First-principles data

* LuSi2NbO8 (space group I-4m2, No. 119): PET-OMAD-S (machine-learned potential) (remark: without LO-TO splitting) maximum zone-center phonon frequency (no LO-TO splitting) 1021 cm-1
* RbC (space group P-62m): evGW0@PBEsol calculated band gap 5.82 eV
* Ru2PtAl3 (space group Cmmm, No. 65): mBEEF (remark: doubtful: it includes the strain energy of another functional's geometry) enthalpy of formation -1.07 eV atom⁻¹
* In6Bi2SbTe2Se (space group Cm, No. 8): LDA (remark: doubtful: it includes the strain energy of another functional's geometry) energy of mixing ΔE_mix (reference states: In6Sb3Te2Se and In6Bi3Te2Se, both in space group C2/m) -0.620 meV per atom
* Mn2Fe3 (space group Fmmm, No. 69): MEAM (force field) shear modulus (VRH average) 66.83 GPa, E_Hill 175.8 GPa, Poisson's ratio (Voigt–Reuss–Hill average) 0.315, longitudinal wave velocity of the polycrystalline aggregate 5.668 km/s, shear sound speed (polycrystalline) 2.946 km/s, Debye temperature from elastic constants 429.1 K
* NaAlS2 (space group C2/c, No. 15): PET-OMat-S (machine-learned potential) average volume per atom 23.1 Å^3/atom
* Ag2Al2S3Te (space group C2): EV93 CBM effective mass 0.25 m0
* InGaAl2N4 (space group P-42m): LDA enthalpy of formation -1.02 eV atom⁻¹
* CsLaSe2O8 (space group P-3m1), on the lattice of CsLaS2O8: PBEsol (remark: doubtful: two programs disagree under PBEsol) calculated band gap 4.24 eV
* CaMg3La2 (space group P4/mmm, No. 123): HSE06 average volume per atom 31.8 Å^3/atom
* Ag4CaBi2 (space group R-3m, No. 166): LDA enthalpy of formation -0.20 eV atom⁻¹
* 1T-platinum disulphide, +3% equibiaxial strain in (10-10): LDA (remark: without LO-TO splitting) maximum zone-center phonon frequency (no LO-TO splitting) 328 cm-1; vs measured: PtS2 (P-3m1): highest zone-centre phonon 343 cm⁻¹ (film, Raman)
* tetragonal manganese mononitride: HSE06 density of states within about 0.4 eV of the Fermi energy 0.205 states/eV per atom, largest local spin magnetic moment μ_spin 3.737 μB; vs measured: MnN (theta-MnN, tetragonally distorted NaCl type, I4/mmm): ordered moment 3.3 μB (for Mn, 300 K, neutron powder diffraction)
* Hg3SSe2 (space group C2/c): PBEsol (remark: doubtful) average high-frequency dielectric constant 10.76, long-wavelength index of refraction (isotropic average) 3.281
* Cs3K3Br2ClI3 (space group Cm, No. 8): LDA (remark: doubtful) harmonic mean of the directional hole effective masses 1.476 m0
* ZnCd3STe3 (space group Cm, No. 8): PBEsol enthalpy of formation -0.44 eV atom⁻¹
* CH3Cl (space group Cmc21), at 3 GPa: HSE06+D3 lowest zone-centre optic mode frequency (negative when imaginary) 96.78 cm-1
* ScInZn2Rh2O8 (space group C2/m, No. 12): PBEsol CBM effective mass 0.53 m0
* strontium monotelluride (space group P6_3/mmc, No. 194), pressure: 3 GPa: TASK calculated minimum direct band gap 3.251 eV; vs measured: SrTe (Fm-3m) at ambient pressure: smallest direct gap 3.6 eV (optical spectroscopy)
* InBNP (space group R3m, No. 160): PBEsol (remark: doubtful: the gap is so narrow that the bands may be crossed or inverted) calculated minimum direct band gap 0.080 eV
* Ba3PtAu2Sb3 (space group R32, No. 155), in the Ba3PtAu2As3 lattice: PET-OMat-S (machine-learned potential) (remark: without LO-TO splitting) maximum zone-center phonon frequency (no LO-TO splitting) 219 cm-1
* aluminum orthoarsenate (space group Cmcm, No. 63): r2SCAN calculated minimum direct band gap 3.848 eV
* SrAg2In (space group F-43m, No. 216): r2SCAN density of states within about 0.2 eV of the Fermi energy 0.584 states/eV per atom, orientationally averaged unscreened plasma frequency 5.391 eV, mean ρ0 × λ over crystal directions 12.28 10⁻¹⁶ Ω m²
* TaWN (space group P31m), on the lattice of TaNbN: r2SCAN e-ph resistivity at 300 K (I ∥ ab) 89.57 μΩ cm, phonon-limited electrical resistivity ρc at 300 K 53.34 μΩ cm, λ 0.819, electron MFP at 300 K 2.551 nm